Calculated properties

Crystal	Space group	System	Functional	Calculated bandgap energy [eV]	expt.
Hf1 O1 Se1	#129	-	DFT (LDA)	0.8	-
sulvanite Cu₃VS₄	#215	-	GW (G0W0@HSE06)	2.3	band gap 1.3 eV (infrared absorption edge)
thortveitite-type Mn₂As₂O₇	-	spin-unpolarized	DFT-PBEsol	0.0	-
Ge2SSe	Pmn21	-0.8% biaxial strain in the (010) plane	HSE06@PBE	1.3	unstrained Ge2SSe (alloy, Pnma): band gap 1.28 eV (optical absorption)
RuGe4	P3121	-	DFT-HSE06	0.0	-
Sc2SnO	P63/mmc	-	DFT-PBEsol	0.0	-
Pb6 S2 Se1 Te3	#12	(001) in-plane biaxial strain of -0.75%	DFT-HSE06	0.9	-
Hf2C	P-3m1	on the lattice of Nb2C	DFT (LDA)	0.0	-